## BaGa2Ge2O8 (C2/c)
r²SCAN+rVV10 results
K0: 71 GPa

## Tb2Ir3Cu (R-3m)
r²SCAN results
atomic volume: 17.4 Å3/atom

## La2Pt2Zn (Immm)
r²SCAN results
net magnetization: 0.00 Bohr magnetons per atom

## Ba2AgBi (Fm-3m)
HSE results
theoretical bandgap energy: 0.29 eV

## LiAgI2 (P4/nmm)
HSE results
theoretical lowest direct bandgap: 3.65 eV

## VAsO4 (I4_1md)
r²SCAN+U results
largest local moment: 1.45 μ_B
spontaneous magnetization: 0.00 T
energy gain of the FM state over the most stable alternative spin configuration: -6 meV per magnetic atom

## hexagonal Li3P
LAK results
atomic volume: 14.6 Å3/atom
measured: volume = 14.63 Å³/atom (167 K, diffraction)

## BiSbBr2 (C2/m)
HSE results
theoretical bandgap energy: 0.98 eV

## Cs4AuTlSn3 (Cc)
r²SCAN results
net magnetization: 0.00 Bohr magnetons per atom

## NiMnO2(OH)2 (Pm)
r²SCAN+U+rVV10 results
mass per unit volume: 4.39 g/cm^3
E_compound − E_competing phases: 37 meV/atom

## Bi2PoS2 (P21/c)
r²SCAN+rVV10 results
atomic volume: 29.8 Å3/atom

## Co2O2(SO4)·3H2O (Cc)
HSE results
theoretical bandgap energy: 3.99 eV

## Ce2Sb (I4/mmm)
r²SCAN results
atomic volume: 30.9 Å3/atom
measured: volume = 30.65 Å³/atom (293 K, diffraction)

## La4O5Se (P-3m1)
GGA-PBE results
ΔEf: -3.23 eV per atom

## CsK4CuSb2 (R-3m), spin polarisation off
r²SCAN+rVV10 results
mass per unit volume: 3.41 g/cm^3
E_coh: 2.27 eV per atom

## Sr2TaWO6 (I4/m)
r²SCAN results
atomic volume: 13.0 Å3/atom

## La3NbSn5 (P6_3/mcm)
r²SCAN results
mass per unit volume: 7.30 g/cm^3
E_compound − E_competing phases: 70 meV/atom
E_coh: 4.50 eV per atom
DOS(EF): 0.77 per eV per atom

## Cs2LuAlO4 (I-4)
HSE results
atomic volume: 19.9 Å3/atom

## Sr2GeTcO6 (Cmmm)
r²SCAN+rVV10 results
theoretical lowest direct bandgap: 0.86 eV

## Li5La6O6I13 (Cm)
r²SCAN results
ΔEf: -2.27 eV per atom

## V2SBrCl (P-3m1)
r²SCAN+rVV10 results
atomic volume: 20.3 Å3/atom

## BeB3 (P-43m), spin polarisation off
GGA-PBE results
G: 95 GPa
tensile modulus: 248 GPa

## NdSmO3 (Cmc2_1), compare: mixture
LDA results
remark: 4f levels left out
V_LDA: 14.73 Å3/atom
energy of formation ΔEf (DFT-LDA): -3.663 eV per atom

## CsAsF4 (C2)
r²SCAN+rVV10 results
mass per unit volume: 3.85 g/cm^3
E_compound − E_competing phases: 7 meV/atom
E_coh: 3.84 eV per atom